Computed values

Calculations on Heusler TaCo2Al with PBEsol yield a cell volume per atom of 12.8 Å³/atom. With LAK, we obtain for Au2 Ni1 Zn1 in No. 225 a cell volume per atom of 15.7 Å³/atom. Calculations on P1 Rh1 Ta1 in No. 189 with revTPSS yield a cell volume per atom of 14.0 Å³/atom. With r2SCAN+rVV10, we obtain for Ge1 O4 Ti1 in No. 216 a cell volume per atom of 22.5 Å³/atom. With r2SCAN, we obtain for Be3Zn2Te5 in R3m a cell volume per atom of 25.0 Å³/atom. With r2SCAN, we obtain for Ba4Pt in P2/m a cell volume per atom of 54.9 Å³/atom. Calculations on Al1 Ga1 Mg3 Se6 in No. 160 (under uniaxial strain of +3% in the [1-100] direction) with rVV10 yield a cell volume per atom of 25.6 Å³/atom. Calculations on As1 Cd1 Ga1 Se1 in No. 160 with PET-OMat-S (machine-learned potential) yield a cell volume per atom of 26.6 Å³/atom. Calculations on 1T-VS2 (under uniaxial strain of -1.2% in the [11-20] direction) with HSE06+D3(BJ) yield a cell volume per atom of 16.4 Å³/atom. With r2SCAN+D3(BJ)-ATM, we obtain for brookite TiO2 a cell volume per atom of 10.7 Å³/atom. When it is measured, the volume is 10.72 Å³/atom (diffraction). Calculations on Ba4Zr3PbO12 in Im-3m with HSE06 yield a cell volume per atom of 14.9 Å³/atom. With PET-MAD-S 1.6 (machine-learned potential), we obtain for As2 Mg1 in No. 98 (at 2 GPa) a cell volume per atom of 23.3 Å³/atom.